Compound, Symmetry, System, Functional, Average volume per atom [A^3/atom], expt.
ZnTe, P63mc, at 1 GPa, PBEsol, 27.4, ZnTe (F-43m) at ambient pressure: volume 28.22 Å³/atom (diffraction)
BaCa₃O₄, Cmmm, -, TM, 15.7, -
CsRb₂Br₃, P3̄m1, -, N12, 44.2, -
CsKAg₂Te₂, P3̄m1, -, TM, 33.0, -
Ga₅N₄As, Imm2, -, r2SCAN+rVV10, 13.1, -
CrRh₄, I4/mmm, -, MS-B86bl, 13.2, -
PbCdSSe, P3m1, -, WC, 28.1, -
Au₃SnBi₂, Fmmm, -, r2SCAN-L, 25.4, -